First-principles data

CuGaO2 (copper(I) gallium oxide) (space group No. 122) was studied in DFT (LDA) (remark: doubtful: it includes the strain energy of another functional's geometry), where its E − E(P63/mmc) equals 178.5 meV atom⁻¹.
the Ta-Pt-Al compound TaPt2Al (space group No. 123) was studied in hybrid DFT (HSE06), where its enthalpy of formation equals -0.93 eV per atom.
Within DFT (PBEsol), Ag2YGaSe4 (space group I-4) is found to have a C33 of 73.36 GPa, a C44 of 7.87 GPa, a VRH Poisson's ratio of 0.430, a polycrystalline P-wave velocity of 3.499 km s⁻¹, a transverse wave speed c_T in a polycrystalline solid of 1.229 km s⁻¹ and a θ_D^el of 139.2 K.
Within r2SCAN+D3(BJ), Ac1 F2 I1 (space group No. 164) (-1.6% uniaxial strain along [1-100]) is found to have a lowest zone-centre optic mode frequency (negative when imaginary) of 34.05 cm^-1.
scandium gold oxide (ScAuO) (space group No. 129) was studied in MS0, where its cell volume per atom equals 15.6 Å³ per atom.
Hg2STe (space group P-4m2) (+3% biaxial strain in the (001) plane, other dimensions held) was studied in CHGNet 0.3.0 (machine-learned potential), where its E_strain equals 13.19 meV atom⁻¹ and its avg. in-plane stress (+ = tension) equals 2.130 GPa.
strontium palladium iridium germanide (SrPdIrGe2) (space group No. 119) was studied in PBEsol+DMFT, where its max. long-lived d moment (PM state) equals 0.029 Bohr magnetons, its maximum instantaneous local moment of a d shell equals 0.735 Bohr magnetons and its m*/m_band equals 1.008.
Within hybrid DFT (HSE06), Zr5Ta (space group P-62m) is found to have a cell volume per atom of 22.5 Å³ per atom.
Within DFT (PBEsol), beta-barium fluorozirconate (+3% biaxial strain in the (001) plane) is found to have a cell volume per atom of 15.2 Å³ per atom. When unstrained BaZrF6 (Cmme) is measured, the volume is 15.02 Å³/atom (293 K, diffraction).
Within hybrid DFT (HSE06), Ag2FeSnS4 (space group Fmm2) is found to have a calculated energy band gap of 1.75 eV.
Within DFT (PBEsol), Be1 S4 Te1 Zn4 (space group No. 160) is found to have an enthalpy of formation of -0.70 eV per atom.
Within SOGGA, BeAg2SnTeSe3 (space group P1) is found to have a cell volume per atom of 24.8 Å³ per atom.
Cd4SSe2Te (space group C2/m) was studied in PET-OMAD-S (machine-learned potential), where its lowest zone-centre optic mode frequency (negative when imaginary) equals 32.85 cm^-1.
Br1 Cs2 I3 Sn1 (space group No. 71) was studied in DFT (LDA), where its cell volume per atom equals 45.3 Å³ per atom.
Within DFT (PBEsol), GeS2 (space group I-42d) (remark: without LO-TO splitting) is found to have an ω_max(Γ) of 403 cm^-1.
RbBeCl3 (space group Cmc21) was studied in DFT (PBEsol), where its harmonic mean of the directional hole effective masses equals 1.915 m_e.
Within hybrid DFT (HSE06), lithium indium bismuth telluride (Li2InBiTe4) (space group No. 10) is found to have a calculated energy band gap of 0.24 eV.
the Cr-Co-Ni compound CrCoNi2 (space group No. 123) (on the lattice of CrCoPt2) was studied in DFT (r2SCAN), where its net magnetic moment μ equals 1.68 μB per atom.
the Ca-Mg-La compound CaMgLa2 (space group No. 25) was studied in WC, where its mean density of states in a window of roughly ±0.2 eV centred on E_F equals 1.304 states/eV per atom and its Fermi-surface average of v_F equals 2.812 10⁵ m/s.
ordered Hf0.5Ti0.5Ga (space group No. 123) was studied in DFT (LDA), where its mean density of states in a window of roughly ±0.2 eV centred on E_F equals 0.646 states/eV per atom and its Fermi-surface average of v_F equals 4.874 10⁵ m/s.
Mn2N (dimanganese nitride) (space group No. 58) was studied in PET-OMat-S (machine-learned potential), where its enthalpy of formation equals -0.38 eV per atom.
Within DFT (r2SCAN), the Ag-La-Pt-Ga compound Ag2LaPtGa (space group No. 107) (on the lattice of Mg2LaPtGa) is found to have a calculated energy band gap of 0.00 eV.
calcium cadmium oxide (Ca3CdO4) (space group No. 47) (-1.5% biaxial strain in the (001) plane) was studied in DFT (LDA), where its mean high-frequency relative permittivity equals 4.366 and its orientationally averaged refractive index in the long-wavelength limit equals 2.090.
Cl2 F2 La2 Se1 (space group No. 166) (-1.2% uniaxial strain along [1-100]) was studied in rVV10 (remark: without LO-TO splitting), where its ω_max(Γ) equals 323 cm^-1.
BaSiTeO6 (space group P-6c2) was studied in DFT (r2SCAN), where its static relative permittivity equals 8.8.
N1 O1 Sb1 (space group No. 9) was studied in SCAN+rVV10, where its cell volume per atom equals 19.3 Å³ per atom.
lutetium indium tin oxide (Lu2InSn3O6) (space group No. 12) was studied in SevenNet-l3i5 (machine-learned potential), where its cell volume per atom equals 16.1 Å³ per atom.
Within MACE-MPA-0 (machine-learned potential), CuAu3Ag8 (space group C2/m) is found to have a θ_D^el of 190.7 K.
BeO (space group F-43m) (-3% biaxial strain in the (001) plane) was studied in WC, where its calculated energy band gap equals 6.51 eV. As measured, unstrained BeO (wurtzite, P63mc) has a band gap of 10.6 eV.
Within DFT (PBEsol), magnesium cadmium zinc sulfide (MgCdZn2S4) (space group No. 111) (-2% biaxial strain in the (001) plane) is found to have a lowest zone-centre optic mode frequency (negative when imaginary) of 65.75 cm^-1.
Within GW (G0W0 from r2SCAN), Cd4 Pb1 S3 Se2 (space group No. 12) is found to have a calculated energy band gap of 1.05 eV.
Mg3TaN3 (space group Cmcm) (-1% biaxial strain in the (100) plane) was studied in DFT (PBEsol), where its cell volume per atom equals 12.9 Å³ per atom.